{"compound": "orthorhombic MoW", "space_group": "No. 65", "system": "uniaxial strain ε = -1.6% along [001]", "method": "LDA (VWN)", "computed band-gap energy [eV]": 0.00}
{"compound": "tetragonal CoNiSn4", "space_group": "No. 123", "method": "PBE", "computed band-gap energy [eV]": 0.00}
{"compound": "tetragonal Al2NiRu", "space_group": "No. 123", "method": "r2SCAN+rVV10", "computed band-gap energy [eV]": 0.00}
{"compound": "orthorhombic Si4Ti3Zr", "space_group": "No. 25", "method": "PW91", "computed band-gap energy [eV]": 0.00}
{"compound": "CsLiH4SO5", "space_group": "Cm", "system": "+1.5% biaxial strain in the (001) plane", "method": "PBE", "computed band-gap energy [eV]": 4.34}
{"compound": "orthorhombic CdSe4Zn3", "space_group": "No. 38", "method": "HSE06@PBE", "computed band-gap energy [eV]": 2.03, "experiment": "CdSe4Zn3 (alloy, F-43m): band gap 2.46 eV (film, 15 K, photoluminescence)"}
{"compound": "trigonal Al5As3InN3", "space_group": "No. 156", "system": "at 4 GPa", "method": "LDA", "computed band-gap energy [eV]": 0.00}
{"compound": "cubic BiN2SbSr6", "space_group": "No. 225", "method": "PBEsol+D3(BJ)", "remark": "doubtful: the gap is so narrow that the bands may be crossed or inverted", "computed band-gap energy [eV]": 0.13}
{"compound": "triclinic FeHO2", "space_group": "No. 2", "system": "at 4 GPa", "method": "revTPSS", "computed band-gap energy [eV]": 0.72}
{"compound": "trigonal GaIn2P3", "space_group": "No. 156", "method": "HSE06", "computed band-gap energy [eV]": 1.43}
{"compound": "HfNi3Si3Ge", "space_group": "Pm", "method": "PBE", "computed band-gap energy [eV]": 0.00}
{"compound": "Al2PAs", "space_group": "R3m", "system": "+0.5% biaxial strain in the (0001) plane", "method": "LDA", "computed band-gap energy [eV]": 1.37}
{"compound": "tetragonal Al4CuRu", "space_group": "No. 123", "system": "+1% (001) biaxial strain", "method": "r²SCAN", "computed band-gap energy [eV]": 0.00}
{"compound": "tetragonal ZrO2 (zirconium dioxide)", "space_group": "No. 137", "method": "TPSS", "computed band-gap energy [eV]": 4.23, "experiment": "band gap 5.8 eV (tetragonal)"}
{"compound": "orthorhombic Pb2ZrTiO6 (PZT 50/50)", "space_group": "No. 25", "system": "+2.25% (010) biaxial strain, out-of-plane dimension fixed", "method": "PBEsol", "computed band-gap energy [eV]": 2.31}
{"compound": "K2ClBr", "space_group": "Cm", "method": "HSE06@PBE", "computed band-gap energy [eV]": 5.76}